DFT results

According to DFT (PBEsol), a neutral Zr vacancy (next to 3 C and 3 N) in ScZr2CN2 (P3m1) (24-atom cell, from the pure elements) has a defect formation enthalpy ΔHf of 7.37 eV. At the PET-OMAD-S+D3(BJ) (machine-learned potential) level, a (100)-oriented surface of CdZn4SSe4 (Imm2) (t_film = 4.1 Å) shows a surface energy σ of 0.57 J/m^2. At the DFT (PBE) level, ScIn3O6 (R3) shows a bulk modulus B0 of 157 GPa. At the DFT-LDA level, the neutral Mo_Ta defect in TaMoS2Se2 (P3m1) (biaxially strained by -1.5% in the (0001) plane, cell of 24 atoms) shows a density of states within about 0.4 eV of the Fermi energy of 0.318 states/eV per atom. According to DFT (PBEsol), NiW (P4/mmm) has a volume per atom of 13.0 Å3/atom. According to PBE+D3(BJ), an isolated sheet of Ga2TeSe (R3m) (3 ML) (remark: doubtful) has a CBM depth below vacuum of 3.86 eV. According to HSE06@PBE, an isolated sheet of GaS (P63mc) (3 ML) has a calculated energy band gap of 2.57 eV. Experiment gives GaS (hexagonal layered, P63/mmc) an optical gap of 3.02 eV (few layers, film, 2 layers, UV-visible absorption spectroscopy). According to MACE-MPA-0 (machine-learned potential), the (10-10) surface of Ni6AuCu2Sn3 (P-3m1) (3.6 Å film) has a surface energy σ of 1.26 J/m^2. At the r2SCAN meta-GGA level, Bi substituting for Sb in Mg6GaSb (Pmm2) (1 in 4) shows an energy of substitution of 0.29 eV. At the r2SCAN+D3(BJ)-ATM level, a neutral Ga-on-P antisite (site 1 of 4) in In2Ga5P7 (Imm2) (28-atom cell) (remark: doubtful) shows a calculated largest eigenvalue gap in the neighborhood of the Fermi level of 0.306 eV. According to DFT (PBE), the (100) surface of VMoNi4 (C2/m) (4.2 Å film) has a surface energy σ of 2.17 J/m^2. According to r2SCAN meta-GGA, the (100) surface of Al3PAs2 (I-4m2) (8.0 Å film) has a CBM depth below vacuum of 4.18 eV. According to LDA+SOC, an isolated sheet of MoSSe (P-3m1) (2 ML) has a calculated energy band gap of 1.15 eV. As measured, MoSSe (P3m1) has an optical gap of 1.68 eV (film, 1 layer, photoluminescence). According to PBE+D3(BJ), WMoTe4 (Cm) has a volume per atom of 24.2 Å3/atom. According to DFT-LDA, an isolated sheet of Sn2S3Se (Cm) (2 ML) (remark: doubtful) has an IP of 6.34 eV. According to DFT (PBE), the B_Si defect in Si4Ge3C (P-43m) (substituted fraction x = 1/16) has a cell parameter a of 5.252 Å, an avg. dopant–NN distance of 1.744 Å and an atomic volume change ΔΩ/Ω0 of -2.597 %. At the WC level, a (100)-oriented surface of MgSiO3 (C2/m) (t_film = 15.5 Å) shows a calculated energy band gap of 3.17 eV. When bulk MgSiO3 (enstatite, Pbca) is measured, the band gap is 8.8 eV (300 K, normal-incidence specular reflectance). At the SevenNet-0 (machine-learned potential) level, Sc2OSSe (P63mc) shows a volume per atom of 18.2 Å3/atom. At the DFT (PBEsol) level, a (110)-oriented surface of alpha-Ca (t_film = 5.8 Å) shows a ⟨dNN⟩ of 3.730 Å, a separation of the film's two opposite outermost atomic planes of 3.687 Å and a closest atom–atom distance of 3.687 Å. According to DFT (PBE), In2AlAs3 (P3m1) (remark: doubtful: it includes the strain energy of another functional's geometry) has a ΔEf of -0.29 eV atom⁻¹. According to r2SCAN meta-GGA, PtCuTeS (I-4m2) has a ΔEf of -0.04 eV atom⁻¹. At the PET-MAD-S 1.6 (machine-learned potential) level, a (100)-oriented surface of Ti4MoN5 (C2/m) (t_film = 12.9 Å) shows a surface energy σ of 2.84 J/m^2. According to DFT (PBEsol), a (100)-oriented surface of Pt3Au2Cu (C2/m) (t_film = 4.2 Å) (remark: doubtful) has a density of states within about 0.2 eV of the Fermi energy of 0.943 states/eV per atom. According to DFT (PBE), a (110)-oriented surface of L10 NiFe (P4/mmm) (t_film = 10.7 Å) has a magnetization M of 1.70 Bohr magnetons per atom. According to r2SCAN meta-GGA, an isolated sheet of As3SbSe3Te3 (remark: doubtful) has a CBM depth below vacuum of 4.78 eV. At the DFT (PBE) level, a (100) film of CoFe (about 8 Å thick, with Ru for the outermost Fe) (remark: doubtful) shows a density of states within about 0.2 eV of the Fermi energy of 1.007 states/eV per atom and a spin polarisation near the Fermi level of -45.69 %. At the DFT (PBE) level, Mg2Cd4ZnHgTe8 (Imm2) shows a ρ_calc of 5.299 g/cc, a ⟨dNN⟩ of 2.792 Å, a cell parameter a of 9.249 Å, a b-axis length of 9.255 Å, a unit-cell edge length c of 13.07 Å and an average distance d_avg from Zn to the 4 nearest atoms of 2.719 Å. According to DFT (PBEsol), N substituting for C (site 1 of 2) in Si5C3Ge2 (I-4m2) (16.7% N) has a density of states within about 0.4 eV of the Fermi energy of 0.227 states/eV per atom. According to revPBE, a (100)-oriented surface of IrCoGeSi (P21) (t_film = 4.7 Å) (remark: doubtful: it includes the strain energy of another functional's geometry) has a surface energy σ of 1.16 J/m^2. At the DFT (PBEsol) level, TaNbP2 (C2) (remark: doubtful: it includes the strain energy of another functional's geometry) shows a ΔEf of -1.07 eV atom⁻¹. According to SevenNet-0 (machine-learned potential), the neutral v_B defect in wurtzite BP (supercell of 36 atoms, under boron-rich conditions) has a defect formation enthalpy ΔHf of 1.96 eV. According to HSE06@PBE, a (11-20)-oriented surface of GaAlN2 (R3m) (t_film = 7.8 Å) has a calculated min. direct gap of 3.205 eV.